formula	symmetry	case	functional	remark	volume per atom [Å³/atom]	lab value
GaMo2C MAX phase	P6_3/mmc	-	GGA-PBEsol	-	13	-
CsSbF4	C2	-	r2SCAN meta-GGA	-	22	CsSbF4 (Pbam): volume = 20.03 Å³/atom (diffraction)
Zn2Al3	P-3m1	-	rMS-RPBEl	-	18	-
Rh5Ta3	Cmmm	-2.4% biaxial strain parallel to (010)	PET-OMat-S (machine-learned potential)	-	15	-
KRb2As	P6_3/mmc	-0.5% biaxial strain parallel to (0001)	HSE06 hybrid DFT	-	41	-
Pb2NiBa	Cmcm	-	r2SCAN meta-GGA	-	28	-
WC	Fm-3m	-	GGA-PBEsol	-	10	WC (P-6m2): volume = 10.32 Å³/atom (diffraction)
Pd6MnTa	P4/mmm	-	DFT-LDA	-	14	-
MnP2Se2	P-3m1	-	rev-vdW-DF2	-	20	-
ZrIr7	Fm-3m	+2% uniaxial strain along [110]	r2SCAN meta-GGA	-	15	-
CoPt2Ni3Si6	P4mm	+0.5% uniaxial strain along [110]	r2SCAN meta-GGA	-	13	-
D019 Co3W	P6_3/mmc	+1.6% biaxial strain parallel to (10-10)	r2SCAN meta-GGA	doubtful	12	unstrained Co3W (P63/mmc): volume = 11.69 Å³/atom (diffraction)
Ni3IrGe2Si2	Amm2	-	SevenNet-0 (machine-learned potential)	doubtful: it relaxed to a cell whose proportions differ from the given one's by over 8%	13	-
Ga3Ru2Ti3	P-62m	-	GGA-PBEsol	-	15	-
Al5Pt2Ti	I4/mmm	-	vdW-DF-C09	-	15	-
TiNb3W3Al	R3	+1.5% uniaxial strain along [11-20]	MACE-MPA-0 (machine-learned potential)	-	17	-